According to r²SCAN, from the elastic constants, ZnAuF5 (P-1) has a longitudinal sound speed of a polycrystal of 3.28 km/s, a shear sound speed of a polycrystal of 1.81 km/s and a Debye temperature from the elastic constants of 231 K.
According to r²SCAN, from the elastic constants, LuNpN2 (P4/nmm) has a longitudinal sound speed of a polycrystal of 4.96 km/s, a shear sound speed of a polycrystal of 2.86 km/s and a Debye temperature from the elastic constants of 390 K.
According to r²SCAN, from the elastic constants, stannite CZGS has a longitudinal sound speed of a polycrystal of 5.49 km/s, a shear sound speed of a polycrystal of 2.90 km/s and a Debye temperature from the elastic constants of 361 K. When it is measured, the Debye temperature is 340 K (polycrystal, from elastic constants, from ultrasonic pulse-echo speeds of sound).
According to r²SCAN, from the elastic constants, Cs4BaU3O12 (Im-3) has a longitudinal sound speed of a polycrystal of 4.27 km/s, a shear sound speed of a polycrystal of 2.57 km/s and a Debye temperature from the elastic constants of 318 K.
At the r²SCAN+rVV10, from the elastic constants level, CsICl2 (caesium dichloroiodide) (Pa-3) shows a longitudinal sound speed of a polycrystal of 1.99 km/s, a shear sound speed of a polycrystal of 0.83 km/s and a Debye temperature from the elastic constants of 79 K.
According to r²SCAN, from the elastic constants, FePS (P21/c) has a longitudinal sound speed of a polycrystal of 8.56 km/s, a shear sound speed of a polycrystal of 5.45 km/s and a Debye temperature from the elastic constants of 755 K.
At the PBE, from the elastic constants level, UB (C2/m) shows a longitudinal sound speed of a polycrystal of 5.04 km/s, a shear sound speed of a polycrystal of 3.14 km/s and a Debye temperature from the elastic constants of 434 K.
At the PBE, from the elastic constants level, NiAs-type titanium monoselenide shows a longitudinal sound speed of a polycrystal of 5.80 km/s, a shear sound speed of a polycrystal of 3.37 km/s and a Debye temperature from the elastic constants of 416 K.
At the r²SCAN+rVV10, from the elastic constants level, Rb2PtC2 (P-3m1) shows a longitudinal sound speed of a polycrystal of 3.63 km/s, a shear sound speed of a polycrystal of 1.90 km/s and a Debye temperature from the elastic constants of 157 K.
At the r²SCAN, from the elastic constants level, TlCuS (P4/nmm) shows a longitudinal sound speed of a polycrystal of 2.24 km/s, a shear sound speed of a polycrystal of 1.15 km/s and a Debye temperature from the elastic constants of 131 K.
According to r²SCAN+rVV10, from the elastic constants, SrZnOSe (P63mc) has a longitudinal sound speed of a polycrystal of 4.62 km/s, a shear sound speed of a polycrystal of 2.51 km/s and a Debye temperature from the elastic constants of 305 K.
According to PBE, from the elastic constants, scheelite-type BaWO4 (I41/a) has a longitudinal sound speed of a polycrystal of 3.76 km/s, a shear sound speed of a polycrystal of 1.96 km/s and a Debye temperature from the elastic constants of 250 K.
At the r²SCAN, from the elastic constants level, RbSn (C2/c) shows a longitudinal sound speed of a polycrystal of 2.28 km/s, a shear sound speed of a polycrystal of 1.25 km/s and a Debye temperature from the elastic constants of 116 K.
According to r²SCAN, from the elastic constants, Th2ReOs3 (R-3m) has a longitudinal sound speed of a polycrystal of 3.95 km/s, a shear sound speed of a polycrystal of 1.61 km/s and a Debye temperature from the elastic constants of 200 K.
At the r²SCAN, from the elastic constants level, double perovskite Sr2AlTaO6 (Fm-3m) shows a longitudinal sound speed of a polycrystal of 7.18 km/s, a shear sound speed of a polycrystal of 4.21 km/s and a Debye temperature from the elastic constants of 609 K.
According to PBEsol, from the elastic constants, CsRbSe (P4/nmm) has a longitudinal sound speed of a polycrystal of 2.49 km/s, a shear sound speed of a polycrystal of 1.30 km/s and a Debye temperature from the elastic constants of 122 K.
At the r²SCAN+rVV10, from the elastic constants level, Ga2SnTeSe2 (P3m1) shows a longitudinal sound speed of a polycrystal of 2.86 km/s, a shear sound speed of a polycrystal of 1.63 km/s and a Debye temperature from the elastic constants of 155 K.
According to r²SCAN, from the elastic constants, LaGdO3 (P3m1) has a longitudinal sound speed of a polycrystal of 4.99 km/s, a shear sound speed of a polycrystal of 2.36 km/s and a Debye temperature from the elastic constants of 301 K.
At the r²SCAN, from the elastic constants level, RbZr2HTe2 (P4/mmm) shows a longitudinal sound speed of a polycrystal of 3.60 km/s, a shear sound speed of a polycrystal of 2.11 km/s and a Debye temperature from the elastic constants of 227 K.
According to PBEsol, from the elastic constants, L12 TiCo3 has a longitudinal sound speed of a polycrystal of 6.75 km/s, a shear sound speed of a polycrystal of 3.66 km/s and a Debye temperature from the elastic constants of 538 K.
According to r²SCAN, from the elastic constants, Y3Zr7Si8 (P1) has a longitudinal sound speed of a polycrystal of 6.50 km/s, a shear sound speed of a polycrystal of 3.83 km/s and a Debye temperature from the elastic constants of 466 K.
At the r²SCAN, from the elastic constants level, NaCuSe (P4/nmm) shows a longitudinal sound speed of a polycrystal of 3.97 km/s, a shear sound speed of a polycrystal of 2.18 km/s and a Debye temperature from the elastic constants of 270 K.
At the r²SCAN, from the elastic constants level, TaRhSn (F-43m) shows a longitudinal sound speed of a polycrystal of 4.96 km/s, a shear sound speed of a polycrystal of 2.58 km/s and a Debye temperature from the elastic constants of 320 K.
According to r²SCAN, from the elastic constants, TlPbLaSe6 (I4cm) has a longitudinal sound speed of a polycrystal of 3.08 km/s, a shear sound speed of a polycrystal of 1.64 km/s and a Debye temperature from the elastic constants of 174 K.